DFT results

r2SCAN, from the Fermi surface predicts that YSbTe₄ (P4/nmm) has a mean plasma frequency of 6.80 eV.
In experiments on HfN (Fm-3m), the plasma energy is 8.01 eV (film, 295 K, Drude-Lorentz fit to published optical spectra). r2SCAN, from the Fermi surface predicts that rock salt HfN (Fm3̄m) has a mean plasma frequency of 9.34 eV.
r2SCAN+rVV10, from the Fermi surface predicts that InGeF₆ (R3̄) has a mean plasma frequency of 0.83 eV.
r2SCAN, from the Fermi surface predicts that CsHo₂Te₃ (P3̄m1) has a mean plasma frequency of 2.78 eV.
r2SCAN, from the Fermi surface predicts that NiAl₄ (Imma) has a mean plasma frequency of 3.75 eV.
r2SCAN, from the Fermi surface gives V₃SiC₂ (P6₃/mmc) a mean plasma frequency of 4.22 eV.
r2SCAN, from the Fermi surface gives Cs₂YBi (Cmcm) a mean plasma frequency of 2.25 eV.
r2SCAN+rVV10, from the Fermi surface predicts that Sm₆Ni₁₅As₁₀ (P6₃/m) has a mean plasma frequency of 1.83 eV.